Calculated properties

| compound | symmetry | system | functional | theoretical Eg^dir [eV] | experiment |
|---|---|---|---|---|---|
| Sc2InAlN4 | P2/m | -1% biaxial strain in the (001) plane | revTPSS | 1.440 | - |
| Sr₆SiGeO₂ | Imm2 | - | HSE06@PBE | 0.642 | - |
| GeSiO₄ | Cmmm | - | BLYP | 2.410 | - |
| Ba₂ZrSnO₆ | Fm-3m | +2% (001) biaxial strain, out-of-plane dimension fixed | PBE | 3.307 | unstrained BaZr0.5Sn0.5O3 (alloy, Pm-3m): band gap = 4.2 eV (UV-vis diffuse reflectance at room temperature) |
| InGaN₂ | Pmc2₁ | uniaxial strain ∥ [010]: -1.5% | LAK | 1.279 | In0.5Ga0.5N (alloy, wurtzite, P63mc): band gap = 1.75 eV (film, 295 K, optical absorption) |
| ScInN2 | Pm | -3% uniaxial strain along [100] | PBE | 1.488 | - |
| SiSSe | I212121 | - | PBE | 2.517 | - |
| half-Heusler TiCoSb | - | uniaxial strain ∥ [110]: +2.4% | PBE0 | 3.030 | - |
| wurtzite GaSb | P63mc | +0.5% biaxial strain in the (0001) plane | r²SCAN | 0.388 | GaSb (P63mc): band gap = 0.84 eV (nanostructure, monochromated valence EELS onset) |
| InBiC₃N₆ | R3c | - | HSE06@PBE | 3.637 | - |
| Al₃GaO₆ | R-3 | -1% (0001) biaxial strain | HSE06@PBE | 6.943 | Al3GaO6 (alloy, R-3c): band gap = 7.88 eV (film, XPS energy-loss onset) |
| SnCdZn₂O₄ | Pm | - | PBE | 1.742 | - |
| InGaO₃ | P6₃/mmc | using the LuGaO₃ cell parameters | rSCAN | 2.041 | unstrained InGaO3 (β-Ga2O3 type, C2/m): band gap = 3.3 eV (approximate) |
| InTe | P63/mmc | -3.6% biaxial strain in the (0001) plane, other dimensions held | HSE06@PBE | 1.461 | InTe (P63/mmc): band gap = 1.8 eV (film, 2 layers, scanning tunnelling spectroscopy) |
| Hf₃ZrS₇Se | Cm | - | PBE+D3(BJ) | 0.677 | - |
| YScIn₂N₄ | Cm | [001]–[010] shear strain: +1.5% | GLLB-SC | 2.343 | - |
| WSSe | - | ultrathin sheet, biaxial strain ε∥ = +1.2% | HSE06@PBE | 2.181 | - |
| Ba₂BiSbO₆ | R-3 | -1.6% (10-10) biaxial strain | PBEsol | 2.732 | - |
| Pb₂ZrHfO₆ | P4mm | - | GW (G0W0@PBE) | 3.294 | - |
| SnHfO₄ | Cmmm | using the SnGeO₄ cell parameters | GW (G0W0@PBE) | 4.879 | - |
| YCl₃ | - | ultrathin sheet | LDA+U | 4.875 | - |
| ScAlP2 | P3m1 | at 1 GPa | PBE | 1.788 | - |
| Pb₂BiNbO₆ | Pmm2 | - | HSE06@PBE | 2.654 | - |
| Au₂GaAlS₄ | I-4 | - | HSE06@PBE | 1.177 | - |